We ran GGA-PBEsol on Dy2BiO2 in I4/mmm (at 5 GPa) and found that its calculated band-gap energy is 0.00 eV. As measured, Dy2BiO2 (ThCr2Si2 type, I4/mmm) at ambient pressure has a band gap of 0 eV (a metal, no gap).
We ran HISS+SOC on C4H8N2O2S in P-1 and found that its calculated band-gap energy is 3.92 eV.
We ran GGA-PBEsol on SrTiF6 in R-3m and found that its calculated band-gap energy is 4.41 eV.
When orthorhombic Bi2Se3 in Pnma (-0.75% biaxial strain in the (001) plane) is calculated with HSE, the calculated band-gap energy is 1.54 eV. Measurements on unstrained Bi2Se3 (phase not stated) find a band gap of 0.3 eV (bulk, approximate).
We ran r²SCAN on PdAgGa2 in P4/mmm (on the lattice of PdCuGa2) and found that its calculated band-gap energy is 0.00 eV.
When Mg2Pt4B in Cmmm is calculated with MS-PBEl, the calculated band-gap energy is 0.00 eV.
We ran HSE on K2AgAuS2 in C2/m and found that its calculated band-gap energy is 3.05 eV.
When AgGaSO in Pc (P1 order with 50% unlike pairs) is calculated with evGW@r²SCAN, the calculated band-gap energy is 1.88 eV.
When Mg3Y4Sn in R-3m is calculated with N12-SX, the calculated band-gap energy is 0.00 eV.
When Ti2CrRuN4 in P-6m2 is calculated with r²SCAN, the calculated band-gap energy is 0.00 eV.
When C18H14O2Se2 in P-1 (at 2 GPa) is calculated with optB88-vdW, the calculated band-gap energy is 0.50 eV.
When Sc2IrCo in P4/mmm (P4/mmm order with 33% unlike pairs) is calculated with optPBE-vdW, the calculated band-gap energy is 0.00 eV.
When keatite (SiO2) (+1.2% shear strain between [001] and [110]) is calculated with HSE, the calculated band-gap energy is 7.49 eV. Experimentally, unstrained SiO2 (amorphous, fused silica) has a band gap of 9.0 eV (298 K).
We ran HSE on NbAg4 in R-3m and found that its calculated band-gap energy is 0.00 eV.
When La3Ag3Sb4 in I-43d is calculated with ωB97X, the calculated band-gap energy is 4.29 eV.
When Ti3Rh6SnGe2 in Immm is calculated with HSE, the calculated band-gap energy is 0.00 eV.
We ran DFT-LDA on GeSb2Te4 in R-3m and found that its calculated band-gap energy is 0.00 eV.
When NbW7 in P4/mmm (+1.2% uniaxial strain along [110]) is calculated with HSE, the calculated band-gap energy is 0.00 eV.
We ran PBE0@PBE on WTeO6 in Cmmm and found that its calculated band-gap energy is 3.57 eV.
When Hf2NbMn3 in R-3m is calculated with DFT-LDA, the calculated band-gap energy is 0.00 eV.
When VRuNiSi3 in Pmm2 is calculated with HSE, the calculated band-gap energy is 0.00 eV.
When TaV7 in I4/mmm (+3% shear strain between [001] and [100]) is calculated with HSE, the calculated band-gap energy is 0.00 eV.
We ran HSE06+D3 on I2Br in C2 (-1% uniaxial strain along [100]) (remark: doubtful: it relaxed to a cell whose proportions differ from the given one's by over 8%) and found that its calculated band-gap energy is 2.25 eV.
We ran rev-vdW-DF2 on PdSi in Pm-3m and found that its calculated band-gap energy is 0.00 eV. In experiments on PdSi (B31, Pnma), the band gap is 0 eV (a metal, no gap).
When AuCl3 in P21/c is calculated with r²SCAN+D3(BJ), the calculated band-gap energy is 1.39 eV.
We ran HSE on LaBiTe in P4/nmm and found that its calculated band-gap energy is 0.00 eV.
When Ga5N3As2 in R3m is calculated with LDA (VWN), the calculated band-gap energy is 0.00 eV.
We ran PBE0 on α-MnMoO4-type CrVO4 and found that its calculated band-gap energy is 4.05 eV. Measurements on CrVO4 (orthorhombic CrVO4-type (phase III), Cmcm) find a band gap of 2.62 eV (powder, 300 K, optical absorption).
When Mg2Al2Se5 in P-3m1 (+1.5% shear strain between [1-100] and [0001]) is calculated with PBE0, the calculated band-gap energy is 2.87 eV.
When Cu2Sn2Te3 in P2_1/c is calculated with TM, the calculated band-gap energy is 0.00 eV.
We ran GGA-PBEsol on Ca4MgCdP2As2 in Cm (+1% biaxial strain in the (001) plane, other dimensions held) and found that its calculated band-gap energy is 1.21 eV.
We ran r²SCAN on HfZrSi2As2 in P4mm and found that its calculated band-gap energy is 0.00 eV.